Computed values

## vanadium molybdenum chloride (VMoCl₆) (No. 162), (10-10) biaxial strain, ε = +1%
rVV10 results
volume: 23.9 Å³/atom

## hafnium palladium nickel silicide (HfPd₂NiSi₄) (No. 6)
PBEsol results
volume: 14.6 Å³/atom

## ordered In₀.₅Al₀.₅Bi (No. 160), (0001) biaxial strain, ε = +1.6%
revTPSS results
volume: 36.1 Å³/atom

## Nd-Y-Au-Bi compound NdYAu₂Bi₄ (No. 99)
MACE-MPA-0 (machine-learned potential) results
volume: 27.3 Å³/atom

## Nb₄VC₂N₃ (No. 187)
PBE results
volume: 10.7 Å³/atom

## thorium gallium carbide (ThGa₂C) (No. 166)
r2SCAN+SOC results
volume: 19.2 Å³/atom

## ordered Si₀.₈₇₅Ge₀.₁₂₅ (No. 215), (001) biaxial strain, ε = +2.4%
PET-MAD-S 1.6 (machine-learned potential) results
volume: 21.0 Å³/atom

## Th-Ga compound ThGa₂ (No. 141)
r2SCAN results
volume: 22.2 Å³/atom
measured: volume 22.10 Å³/atom (diffraction)

## Ge₂N₂O (No. 36), -1.5% uniaxial strain parallel to [001]
MACE-MPA-0 (machine-learned potential) results
volume: 14.0 Å³/atom
measured: unstrained Ge2N2O (Cmc21): volume 13.68 Å³/atom (diffraction)

## Fe2PtNi (P2/m)
PBE results
volume: 12.8 Å³/atom

## niobium zirconium oxide (Nb₃ZrO₈) (No. 121)
PBEsol results
volume: 10.6 Å³/atom

## Ni-Pd-In compound Ni₂PdIn₃ (No. 65)
PBEsol results
volume: 17.9 Å³/atom

## tantalum titanium carbide (TaTi₄C₅) (No. 166), +1.5% uniaxial strain parallel to [0001]
PET-MAD-S 1.6 (machine-learned potential) results
volume: 10.5 Å³/atom

## alpha-Ti (No. 194)
PBE results
volume: 17.3 Å³/atom
measured: volume 17.64 Å³/atom (diffraction)

## magnesium cadmium tin phosphide (MgCdSn₂P₄) (No. 82)
PBEsol results
volume: 24.9 Å³/atom

## In₂GaPSb₂ (No. 44)
LDA results
volume: 28.8 Å³/atom